DFT results

Calculations on Li$_{2}$CuS$_{2}$ in P-4m2 (P-4m2 chemical order, 33% hetero-pairs) with vdW-DF2 yield a volume of 18 A^3/atom.
Calculations on SnGe$_{3}$Si$_{2}$N$_{8}$ in Pm with MACE-MPA-0 (machine-learned potential) yield a volume of 13 A^3/atom.
Calculations on B1 SrTe (+2.4% [001] uniaxial strain) with rSCAN yield a volume of 38 A^3/atom.
Calculations on Pb$_{2}$HfTiO$_{6}$ in Pmm2 with GGA-PBEsol yield a volume of 13 A^3/atom.
With PET-OMat-S (machine-learned potential), we obtain for ordered Ta$_{0.5}$Nb$_{0.5}$P in P-6m2 a volume of 16 A^3/atom.
With GFN1-xTB (tight binding), we obtain for SbGa$_{3}$AlP$_{5}$ in R3m a volume of 23 A^3/atom.
With GGA-PBEsol, we obtain for PtNiSi in F-43m a volume of 14 A^3/atom.
Calculations on YInN2 in P4/mmm with MACE-MPA-0 (machine-learned potential) yield a volume of 14 A^3/atom.
With DFT-LDA, we obtain for InGaPSb in Pmm2 ((001) biaxial strain, ε = +1%) a volume of 26 A^3/atom.
With MACE-MPA-0 (machine-learned potential), we obtain for BaSrFeBiSe6 in F-43m (at 0.5 GPa) a volume of 29 A^3/atom.
Calculations on willemite-II Si$_{3}$N$_{4}$ (P = 8 GPa) with GGA-PBEsol yield a volume of 9 A^3/atom. When Si3N4 (P63/m) at ambient pressure is measured, the volume is 10.39 Å³/atom (200 K, diffraction).
With PW91, we obtain for rhombohedral GeTe a volume of 28 A^3/atom. As measured, GeTe (Fm-3m) has a volume of 27.16 Å³/atom (diffraction).